DFT results

When LaYLu2O6 (space group Pm) (-2% uniaxial strain along [100]) is calculated with revTPSS (remark: doubtful), the harmonic mean of the directional hole effective masses is 1.016 m₀. When CoNiSi4 (space group No. 74) is calculated with SevenNet-0 (machine-learned potential), the V/N is 13.1 A^3/atom. When Sn5Si (space group No. 156) is calculated with r²SCAN, the calculated density is 5.285 g cm⁻³, the average distance from each atom to its closest neighbor is 2.719 Å, the a-axis lattice constant is 4.512 Å, the lattice constant c is 11.08 Å and the ⟨dNN⟩ (Sn site, 4-fold coordination) is 2.783 Å. We ran HSE06@PBE on AsSbCl3I3 (space group P3) and found that its calculated band gap Eg is 3.25 eV. We ran PET-OMAD-S (machine-learned potential) on Ba2LaSbO6 (space group No. 148) (+1.5% shear strain between [1-100] and [11-20]) and found that its energy relative to the unstrained structure is 0.496 meV/atom and its shearing stress (τ) is 0.648 GPa. When coesite (SiO2) (space group C2/c) (+2.25% biaxial strain in the (001) plane, other dimensions held) is calculated with PET-OMat-S (machine-learned potential), the energy relative to the unstrained structure is 9.192 meV/atom and the avg. in-plane stress (+ = tension) is 5.620 GPa. We ran GLLB-SC on PbSrTi2O6 (space group No. 99) and found that its calculated band gap Eg is 3.69 eV. When Pb0.5Sr0.5TiO3 (alloy) is measured, the optical gap is 3.55 eV (film). When CaMg2Sb2 (space group No. 164) (-0.75% biaxial strain in the (0001) plane) is calculated with PBEsol, the energy relative to the unstrained structure is 0.990 meV/atom and the avg. in-plane stress (+ = tension) is -0.748 GPa. We ran PBEsol on Al2NP (space group No. 160) (+2.4% biaxial strain in the (0001) plane) and found that its strain perpendicular to the (0001) plane is -1.158 %. We ran EAM (force field) on TaCo (space group No. 221) (remark: not the ground state) and found that its elastic stiffness coefficient c11 is 152.3 GPa, its elastic stiffness coefficient c12 is 166.6 GPa and its elastic stiffness coefficient c44 is 91.53 GPa. When MoSiC2 (space group No. 160) is calculated with PET-OMat-S (machine-learned potential), the V/N is 11.6 A^3/atom. When BaScInSi2 (space group No. 65) (+2.4% biaxial strain in the (001) plane, other dimensions held) is calculated with PBE (remark: doubtful), the energy relative to the unstrained structure is 8.912 meV/atom. When ordered WReSe0.5Te3.5 (space group No. 156) is calculated with LAK, the calculated band gap Eg is 0.00 eV. When Ta2Si3C5 (space group No. 119) is calculated with PBEsol, the DOS near EF (about ±0.2 eV) is 0.421 states/eV per atom. When orthorhombic GeS (space group No. 62) (+2% biaxial strain in the (100) plane) is calculated with PBE0@PBE, the calculated direct gap Eg,dir is 2.691 eV. When unstrained GeS (Pnma) is measured, the smallest direct gap is 1.59 eV (single crystal, 295 K, photoreflectance). We ran PBEsol on FeB-type TiSi (space group No. 62) (+0.5% uniaxial strain along [010]) (remark: without LO-TO splitting) and found that its top zone-centre optical mode is 461 cm-1. When FePt (space group No. 166) (spins alternating (11-20) planes) is calculated with PBEsol, the DOS near EF (about ±0.4 eV) is 1.435 states/eV per atom, the maximum spin magnetic moment on a single atom is 2.666 μB and the relative energy vs. the run started from ferromagnetic order is 213.3 meV per Fe atom. When FePt (chemically ordered) is measured, the ordered moment is 2.8 μB (for Fe, neutron diffraction). We ran LDA on TaMoS4 (space group Pm) (+2.4% biaxial strain in the (001) plane) and found that its DOS near EF (about ±0.2 eV) is 0.431 states/eV per atom. When Ru4HfNbSi4 (space group No. 123) is calculated with PET-OMat-S (machine-learned potential), the Voigt–Reuss–Hill shear modulus is 60.43 GPa, the polycrystalline Young's modulus (Hill) is 164.4 GPa, the elastic stiffness coefficient c11 is 279.0 GPa, the elastic stiffness coefficient c12 is 137.6 GPa, the elastic stiffness coefficient c13 is 161.2 GPa and the elastic stiffness coefficient c33 is 296.1 GPa. When GeSi7 (space group Amm2) is calculated with LDA, the V/N is 19.8 A^3/atom. We ran PBE+U on RbCuMnF6 (space group No. 2) and found that its V/N is 16.2 A^3/atom. When a 2D form of SnSc2Te4 is calculated with HSE03, the ionization potential (IP) is 5.47 eV. When CaMn2PAs (space group No. 156) (at 4 GPa) is calculated with r²SCAN+rVV10, the V/N is 19.2 A^3/atom. We ran PW91 on ScAu2 (space group No. 139) and found that its lowest ω_opt(Γ) (< 0 if imaginary) is 102.9 cm-1. When In5GaN6 (space group No. 156) (-2% uniaxial strain along [11-20]) is calculated with GFN1-xTB (tight binding), the V/N is 16.4 A^3/atom. When monoclinic RbTaO3 (+3.6% uniaxial strain along [010], other dimensions held) is calculated with PBEsol, the energy relative to the unstrained structure is 9.797 meV/atom and the tension-positive uniaxial stress is 5.411 GPa. We ran PET-OMat-S (machine-learned potential) on Ti4Pt3NiGe4 (space group No. 160) (+3% biaxial strain in the (0001) plane) and found that its V/N is 17.9 A^3/atom. When a 2D form of InSbSTe2 (on the lattice of BiSbSTe2) is calculated with PBE, the average distance from each atom to its closest neighbor is 2.901 Å, the separation of the outermost nuclei along the surface normal is 6.788 Å and the ⟨dNN⟩ (In site, 3-fold coordination) is 2.672 Å. When MnCdC2O6 (space group No. 148) is calculated with PBEsol, the calculated density is 4.460 g cm⁻³, the average distance from each atom to its closest neighbor is 1.479 Å, the a-axis lattice constant is 4.845 Å, the lattice constant c is 15.79 Å and the ⟨dNN⟩ (Cd site, 6-fold coordination) is 2.304 Å. We ran PBEsol on westerveldite (FeAs) (remark: doubtful) and found that its DOS near EF (about ±0.2 eV) is 0.342 states/eV per atom. We ran PBE0 on VFeP (space group No. 216) and found that its calculated band gap Eg is 2.12 eV. We ran PBE on Y3Sc2In3N8 (space group No. 6) and found that its V/N is 16.4 A^3/atom.